{"compound": "zinc-blende GaN", "method": "DFT-r2SCAN", "mean sound velocity (Debye average) [km/s]": 4.70, "maximum speed of sound in any direction [km/s]": 8.21, "minimum sound velocity over all directions [km/s]": 3.28, "characteristic acoustic impedance of the polycrystalline material [MRayl]": 46.0, "Cahill's glass limit of the phonon thermal conductivity at 300 K [W m-1 K-1]": 1.37, "experimental value": "GaN (P63mc): mean speed of sound = 4.939 km/s (single crystal, average of measured single-crystal elastic constants)"}
{"compound": "rhombohedral AgTaWO6", "space_group": "R3, rhombohedral", "method": "DFT-r2SCAN", "mean sound velocity (Debye average) [km/s]": 1.90, "maximum speed of sound in any direction [km/s]": 5.36, "minimum sound velocity over all directions [km/s]": 0.87, "characteristic acoustic impedance of the polycrystalline material [MRayl]": 37.8, "Cahill's glass limit of the phonon thermal conductivity at 300 K [W m-1 K-1]": 0.76}